Computed values

Sc2RePt (space group Fm-3m) / r2SCAN+rVV10 / energy of formation -0.6 eV/atom
crystal of GaAs with zinc doping of 10^19.3 per cm³, thermally annealed at 400 °C following 600 °C growth at anion share 0.2 under hydrogen at 10^−1 bar / r2SCAN (remark: in holes, at the solubility limit) / log10 of the doping limit per cm³ 19.85
D023-ZrGa3(114) surface / r²SCAN / work function 4.2 eV
NbRuBi (space group F-43m), (311) surface / r2SCAN+rVV10 (remark: may be polar) / surface energy 2.0 J/m2
LaN (space group P3_121) / r²SCAN / volume 19 Å³/atom; vs measured: LaN (Fm-3m): volume = 18.50 Å³/atom (diffraction)
KLaPt4(100) surface (space group F-43m) / r2SCAN+rVV10 / work function 2.6 eV
TlPO3 (space group P21/c) / HSE / calculated band gap 5.0 eV
NdGaSi(110) surface (space group I4_1md) / r²SCAN / work function 3.7 eV
NaNbF6 (space group R-3) / r²SCAN / energy of formation -3.4 eV/atom
MgZr2As3 (space group Immm) / r²SCAN / net moment 0.0 μB/atom
Cd2GeO4(010) surface (space group Pna2_1) / r²SCAN / semilocal ionisation energy 7.74 eV / semilocal electron affinity 6.31 eV
MgO: MgO with 2 B and 1 N added, and 1 Mg and 1 O removed, in charge state +1, structure 0dd943 / PBEsol / energy from the start 0.00 eV